First-principles data

formula & space group & system & method & remark & result & lab value \\
\hline
Be4CdTe5 & I-4m2 & - & HISS & - & atomic volume 24 Å3/atom & - \\
Al6N2P3As & P3m1, No. 156 & - & PET-MAD-S 1.6 (machine-learned potential) & - & softest optical mode frequency at q = 0 (negative if unstable) 60.41 1/cm & - \\
Cs2SI4 & I4/mmm & - & PET-MAD-S 1.6 (machine-learned potential) & - & atomic volume 52 Å3/atom & - \\
Ba3Ca & P4/mmm, No. 123 & at the lattice parameters of Ba3Sr & r2SCAN & doubtful & intrinsic resistivity at 300 K 127 μΩ cm & - \\
KLiTlTaSe4 & I222, No. 23 & - & PBEsol & doubtful & me* 0.86 m_0 & - \\
magnesium metastannate (MgSnO3) & P2_1/m, No. 11 & -2.4% uniaxial deformation along [010], cell otherwise fixed & PET-OMat-S (machine-learned potential) & - & strain energy per atom 5.806 meV/atom; longitudinal stress in uniaxial tension (+) or compression (−) -5.804 GPa & - \\
Sc3IrGa2Al3 & P-62m, No. 189 & - & N12 & - & atomic volume 17 Å3/atom & - \\
LaNiCuSi & P6_3mc, No. 186 & at the lattice parameters of SrNiCuSi & PBEsol & - & 300 K lattice-scattering resistivity in the basal plane 33.25 μΩ cm; phonon-limited electrical resistivity ρc at 300 K 74.58 μΩ cm; electron-phonon coupling strength λ 0.681; average distance an electron travels between collisions at 300 K 3.558 nm & - \\
NaCuSe & P6_3/mmc, No. 194 & - & r2SCAN & - & mh* (harmonic average over directions) 0.181 m_0 & - \\
MoGeO2 & C2/m & - & r2SCAN+rVV10 & - & bulk modulus K 160 GPa & - \\
BaSrSnTe3 & C2/m, No. 12 & - & r2SCAN & - & heat of formation -1.4 eV per atom & - \\
Cs2Cd2SPo2 & C2/m, No. 12 & uniaxial strain ε = +2% along [001] & HSE06 & - & calculated minimum vertical band gap 1.719 eV; strain energy per atom 0.648 meV/atom; longitudinal stress in uniaxial tension (+) or compression (−) 0.274 GPa & - \\
HfPtPdCu & I-4m2 & - & HSE06 & - & atomic volume 15 Å3/atom & - \\
CaC2N2Se2 & C2/c, No. 15 & uniaxial strain ε = +2.4% along [010] & PBEsol & - & strain energy per atom 1.033 meV/atom; longitudinal stress in uniaxial tension (+) or compression (−) 0.759 GPa & - \\
CsSn4Bi3 & P4/mmm, No. 123 & - & AM05 & - & atomic volume 37 Å3/atom & - \\
Ag2GaBS4 & I-4, No. 82 & - & PBEsol & - & me* 0.19 m_0 & - \\
InGaAl4N6 & P3m1, No. 156 & - & PBEsol & - & atomic volume 11 Å3/atom & - \\
fluorite-type PtGa2 & Fm-3m & -1% uniaxial strain along [001] & rVV10 & - & calculated band gap Eg 0.0 eV & unstrained PtGa2 (CaF2 type, Fm-3m): band gap 0 eV (a metal, no gap) \\
CeFeGe3 & I4mm, No. 107 & at a pressure of 7.5 GPa & PET-OMat-S (machine-learned potential) & - & atomic volume 17 Å3/atom & - \\
Ba2NbSnO6 & Fm-3m, No. 225 & - & HSE06 & - & softest optical mode frequency at q = 0 (negative if unstable) -94.64 1/cm & - \\
YAlCO & R-3m & - & PBEsol & - & softest optical mode frequency at q = 0 (negative if unstable) 105.8 1/cm & - \\
AgBSe2 & I-42d, No. 122 & - & PBEsol & - & me* 0.37 m_0 & - \\
In2GaAlP3Sb & Cm, No. 8 & - & PET-OMAD-S (machine-learned potential) & - & heat of formation -0.2 eV per atom & - \\
ScWN3 & P2_1/m, No. 11 & - & PBEsol & without LO-TO splitting & highest phonon wavenumber at q = 0 (without LO–TO splitting) 948 1/cm & - \\
BaSrLa2Pt8 & Immm, No. 71 & - & PET-MAD-S 1.6 (machine-learned potential) & - & bulk modulus K 96 GPa & - \\
Ba3SiS4O & R3m, No. 160 & - & r2SCAN & - & atomic volume 28 Å3/atom & - \\
MoRh & P4/mmm, No. 123 & - & LAK & - & atomic volume 15 Å3/atom & - \\
Mg2Sc2MoWO8 & C2/m, No. 12 & at a pressure of 10 GPa & r2SCAN+D3(BJ)-ATM & not the ground state & atomic volume 11 Å3/atom & - \\
SiO2 & P21 & at 4 GPa & PBEsol & - & calculated minimum vertical band gap 5.779 eV & SiO2 (P42/mnm) at ambient pressure: optical gap 8.75 eV (single crystal, 290 K, optical absorption threshold) \\
LiHfRhSi & F-43m, No. 216 & - & rSCAN & - & calculated band gap Eg 1.9 eV & - \\
Mg3ZnO4 & P4/mmm & - & PBEsol+D3 & - & atomic volume 9 Å3/atom & - \\
MgTi2Mo & P4/mmm, No. 123 & - & PET-OMat-S (machine-learned potential) & - & Voigt–Reuss–Hill shear modulus 36.31 GPa; Hill-averaged Young's modulus 95.41 GPa; c11 178.8 GPa; c12 67.17 GPa; c13 58.84 GPa; c33 90.12 GPa & - \\